DFT results

compound & space group & case & functional & remark & calculated energy band gap [eV] & expt. \\
\hline
Mo2WSe4Te2 & No. 156 & - & HSE06 & - & 0.94 & - \\
Co2SmP2 & No. 139 & - & PBEsol & - & 0.00 & - \\
Ni8VNb & No. 47 & - & SG4 & - & 0.00 & - \\
CH7Ga3O & No. 2 & -1.2% isotropic strain within the (010) plane & HSE06+D3(BJ) & - & 3.64 & - \\
HfPtGe & Pnma & +1.5% biaxial strain in the (010) plane & vdW-DF3-opt1 & - & 0.00 & - \\
GaNi2BiO6 & No. 146 & -3.6% biaxial strain in (11-20), no Poisson relaxation & HSE06 & - & 1.14 & - \\
Zn10NiMg & No. 44 & in the unit cell of NiPdZn10 & HSE06 & - & 0.00 & - \\
ZrBi2SnO6 & No. 146 & - & r2SCAN50 & - & 5.08 & - \\
Pt2TiS3Se3 & No. 146 & in the unit cell of TiSn2S3Se3 & HSE06 & - & 1.56 & - \\
Sc2ZnSb4 & P-4m2 & +0.8% biaxial strain in the (001) plane & r2SCAN & - & 0.00 & - \\
Ca2SbTaO6 & No. 148 & P = 6 GPa & GW (G0W0 from PBEsol) & - & 2.02 & - \\
Ga2TeSe4 & No. 87 & uniaxial [001] strain of -1% & PBEsol & - & 1.32 & - \\
Mg2Ba2Sb3 & No. 12 & uniaxially strained by +1% along [001], zero transverse strain & r2SCAN & - & 0.50 & - \\
YCaSe2 & No. 194 & - & HSE06 & - & 0.00 & - \\
stibivanite-2M (Sb2VO5) & - & FM state & vdW-DF & - & 0.87 & - \\
tin diselenide (SnSe2) & No. 194 & - & HSE06 & - & 0.00 & SnSe2 (P-3m1): band gap = 1.05 eV (approximate value) \\
Bi2Se2Te & Pm & - & HISS+SOC & doubtful: the gap is so narrow that the bands may be crossed or inverted & 0.08 & Bi2Se2Te (alloy, R-3m): band gap = 0.25 eV (ARPES at 10-80 K) \\
VCaS3 & No. 36 & - & r2SCAN & - & 0.00 & - \\
InAu5Pd6 & No. 10 & - & TM & - & 0.00 & - \\
MgCu2-type Ni2Sc & - & - & LAK & - & 0.00 & - \\
copper(I) cyanide (CuCN) & No. 160 & - & HSE06+D3 & doubtful: it relaxed to a cell whose proportions differ from the given one's by over 8% & 4.18 & - \\
Li3SbO4 & I4/mmm & - & evGW@r2SCAN & - & 4.86 & - \\
Na2RbCsSeS & No. 6 & - & HSEsol & doubtful: the k-mesh, or the interpolation on it, may be too coarse & 2.96 & - \\
VMo3S8 & No. 187 & +0.75% isotropic strain within the (0001) plane & vdW-DF2 & - & 0.00 & - \\
chalcopyrite lithium aluminum telluride & - & - & PBEsol & - & 2.24 & - \\
TiS2 & C2/m & - & LDA & - & 0.00 & TiS2 (C6 (CdI2 type), P-3m1): optical gap = 0.7 eV (298 K, near-stoichiometric, slightly Ti-rich) \\
Al3In2P4Sb & No. 44 & - & DD-r2SCANH & - & 1.81 & - \\
InAgSeTe & No. 160 & +2.4% isotropic strain within the (0001) plane & r2SCAN & - & 0.00 & - \\
4BS (Pb5SO8) & - & +2% isotropic strain within the (001) plane & HSEsol+SOC & - & 3.15 & - \\
Na6K3SbAs2O12 & No. 23 & - & M05-2X & - & 8.12 & - \\
In2Cu2ZnS5 & No. 1 & - & HSEsol & - & 0.90 & - \\
Pd2ZrBaSb2 & No. 164 & +3% isotropic strain within the (0001) plane & HSE06 & - & 0.00 & - \\